- Y2Fe15Al2 [No. 166]: DFT-r2SCAN E_form -0.04 eV per atom
- BaZn2GaSn [No. 107]: DFT-r2SCAN unscreened free-electron (Drude) plasma energy 4.59 eV, minimum unscreened ħω_p over polarizations 4.11 eV, lowest plasmon energy ħω_pl 11.48 eV, solar absorptance α_s (opaque) 44 %, VLT (10 nm film) 20 %, width of the hyperbolic frequency range 0.00 eV
- Ni(H2PO2)2·6H2O [No. 15]: r2SCAN+rVV10 mean atomic volume 8.6 A^3/atom; vs measured: volume 9.18 Å³/atom (293 K, diffraction)
- 6H-Ba4Ta2O9 [No. 176]: r2SCAN shifted to the HSE06 gap direct absorption onset at α = 1 μm⁻¹ 5.74 eV, computed blueshift of the absorption onset from the bandgap 0.15 eV, direct absorption onset at α = 10 μm⁻¹ 6.22 eV, optical absorption coefficient for vertical transitions at a wavelength of 589 nm 0.00 per μm, ideal solar cell efficiency for a 0.5 μm thick absorber with direct absorption only 0.0 %
- antiperovskite Mn3SnN [Pm-3m]: DFT-r2SCAN logarithmic volume derivative of the magnetic moment 0.96, bulk modulus 89.0 GPa
- Pu2C2Cl [C2/c]: DFT-r2SCAN total DOS at the Fermi energy calculated with SOC 0.82 per eV per atom
- Mg2Si [No. 189]: DFT-r2SCAN E_form -0.11 eV per atom; vs measured: Mg2Si (cubic, Fm-3m): formation enthalpy -63.59 kJ/mol
- NaB15 [I212121]: DFT-r2SCAN computed smallest direct gap 2.14 eV
- NiCuAl2 [Fm-3m]: DFT-r2SCAN E_form -0.47 eV per atom
- CaAgBi [No. 189]: r2SCAN+rVV10 reflectivity (450 nm) 51 %, reflectivity (550 nm) 53 %, reflectivity (633 nm) 48 %, reflectivity (650 nm) 47 %
- FeNiCuGe2 [No. 51]: DFT-r2SCAN elastic tensor component C11 256 GPa, elastic tensor component C12 83.0 GPa, elastic tensor component C13 73.9 GPa, elastic tensor component C22 254 GPa, elastic tensor component C23 89.0 GPa, elastic tensor component C33 246 GPa
- Zr2CrB6 [No. 191]: DFT-r2SCAN (remark: metallic, and in good metals electrons carry most of the heat) ratio of bulk to shear moduli (K/G) 1.07, longitudinal sound velocity 9.49 km s⁻¹, sound velocity v_T (shear mode) 6.13 km s⁻¹, average elastic wave velocity v_m 6.72 km s⁻¹, characteristic Debye temperature Θ 942 K, glass limit of κ_lat 2.7 W/(m K)
- Pd3Pt2Ag [No. 123]: DFT-r2SCAN spontaneous magnetization 0.15 T, spin polarisation at the Fermi level -13 %
- Ba3Cu3Sc4O12 [I4/mcm]: DFT-HSE06 maximum absolute local magnetic moment on Cu (atomic-sphere integration) 0.67 μ_B, maximum absolute local magnetic moment on O (atomic-sphere integration) 0.16 μ_B; vs measured: ordered moment 1 μB (tetragonal perovskite-derived 334 phase, powder, for Cu, 2 K, isothermal magnetization)
- Ta4Rh5Ga [No. 47]: DFT-r2SCAN L* 79, CIE 1976 a* coordinate 1, color parameter b* 1, CIE 1976 a,b chroma 1
- BaPdBi3 [No. 31]: r2SCAN+rVV10 Im ε_inter at ħω = 3 eV 11, Im ε_inter at ħω = 5 eV 6.5